Simulation summary

With DFT-PBEsol, we obtain for F on the O site (F_O) (next to 2 Co and 4 Li) in tetragonal LiCoO₂ (lithium cobaltate) in #123 (25% F substitution) a density of states within about 0.4 eV of the Fermi level of 0.734 states/eV per atom, a spin polarisation near the Fermi level of -51.21 %, a net spin moment of the cell of 6.058 μB and a largest spin moment on one atom of 2.455 μB. Calculations on rhombohedral AlGaO₃ (112̄0) in #161 (film thickness 7.3 Å) with DFT-PBE yield an electron affinity of 4.78 eV. With DFT-PBE, we obtain for the neutral Mo vacancy (V_Mo) in hexagonal MoN₂Nb in #187 (36-atom supercell) (remark: doubtful) a density of states within about 0.4 eV of the Fermi level of 0.330 states/eV per atom. Calculations on rhombohedral SSeSn₂ (112̄0) in #166 (film thickness 4.1 Å) with DFT-PBEsol yield a mean distance to the nearest neighbour of 2.652 Å, a distance between the film's outermost nuclei of 2.082 Å and a shortest distance between two atoms of 2.619 Å. Calculations on neutral antisite S on the Se sublattice (S_Se) (next to 3 W) in trigonal S₂Se₂TaW in #156 (24-atom supercell) with PBE+D3(BJ) yield a density of states within about 0.4 eV of the Fermi level of 0.348 states/eV per atom. With DFT-PBEsol, we obtain for the neutral Ni vacancy (V_Ni) in triclinic CoNiSi₄ in #2 (36-atom supercell) a mean outward shift of the defect site's first shell of neighbours of -0.090 Å and a largest shift of a host atom of 0.123 Å. With PET-OMat-S (machine-learned potential), we obtain for MnP-type nickel monosilicide (001) in #62 (film thickness 8.3 Å) a surface energy of 1.81 J/m2. Calculations on hexagonal SiSn (101̄0) in #186 (H-terminated 3.7 Å slab) with HSE06@PBE yield an ionization energy of 5.23 eV. Calculations on orthorhombic AlN₅Sc₄ (010) in #71 (film thickness 4.4 Å) with RPBE (remark: doubtful: it includes the strain energy of another functional's geometry) yield a surface energy of 0.96 J/m2. With DFT (LDA), we obtain for trigonal Al₂BiO₇Rb₂Sb in #156 a theoretical band gap of 3.14 eV. With optB88-vdW, we obtain for Pb on the In site (Pb_In) in rhombohedral AlInO₃ in #155 (on 1 of 8 sublattice sites) (remark: doubtful: it includes the strain energy of another functional's geometry) a substitution energy of 2.68 eV. Calculations on orthorhombic Ta₂O₅ (tantalum(V) oxide) in #65 (+1.5% biaxial strain in the (001) plane) with DFT-r2SCAN yield a theoretical widest gap near the Fermi level of 2.623 eV and a theoretical gap between filled and empty levels of 2.623 eV. Experimentally, unstrained Ta2O5 (Amm2) has a band gap of 4.0 eV (powder, diffuse reflectance). Calculations on N substituting for O in CuO in P42/mmc (12.5% N) with DFT-PBE yield a lattice constant a of 2.940 Å, a lattice constant c of 5.139 Å, a mean distance from the doped site to its 4 nearest neighbours of 1.923 Å and a change in volume per atom of -0.968 %. With DFT-PBE, we obtain for a neutral Li interstitial defect (Liᵢ) in tetragonal SiSn₃ in #115 (32-atom supercell) a largest shift of a host atom of 0.075 Å. With PBEsol+D3(BJ), we obtain for a freestanding sheet of trigonal MgAl₂H₈ (magnesium tetrahydroaluminate) in #164 (2L) an electron affinity of 3.20 eV. With MACE-MPA-0 (machine-learned potential), we obtain for Se substituting for Cl in rock-salt NaCl in Fm-3m (1 in 16) a substitution energy of 3.23 eV. Calculations on a (110) film of CdTe (about 12 Å thick, with S for the outermost Te) with DFT-PBE yield a mean distance to the nearest neighbour of 2.684 Å, a height between the outermost atoms of 8.865 Å and a distance from a replaced site to the nearest atom of the rest of the film of 2.550 Å. With DFT-r2SCAN, we obtain for the neutral Sn vacancy (V_Sn) in tetragonal SnO₂ (stannic oxide) in #122 (24-atom supercell) a theoretical widest gap near the Fermi level of 1.459 eV and a theoretical gap between filled and empty levels of 1.459 eV. Measurements on undoped SnO2 (tetragonal, P42/mnm) find a band gap of 3.6 eV. With DFT-r2SCAN, we obtain for neutral antisite P on the Ga sublattice (P_Ga) in orthorhombic GaIn₃P₄ in #38 (32-atom supercell) a mean outward shift of the defect site's first shell of neighbours of 0.032 Å and a largest shift of a host atom of 0.179 Å. Calculations on a neutral C interstitial in Fe2VN3 in P3m1 (24-atom cell, from the pure elements) with DFT (LDA) (remark: doubtful: it includes the strain energy of another functional's geometry) yield a defect formation energy of 2.77 eV. Calculations on orthorhombic AuCu₂Sn in #40 with DFT-PBEsol yield an energy of formation of -0.04 eV/atom. With DFT (LDA), we obtain for the (110) surface plane of cubic FeAl (iron monoaluminide) in #221 (film thickness 10.2 Å) a work function of 4.80 eV. With DFT-PBE, we obtain for rhombohedral AlGaN₂ (112̄0) in #166 (film thickness 7.4 Å) a theoretical band gap of 0.00 eV. With PW91, we obtain for Cr3Si in Pm-3n a density of states within about 0.4 eV of the Fermi level of 0.717 states/eV per atom.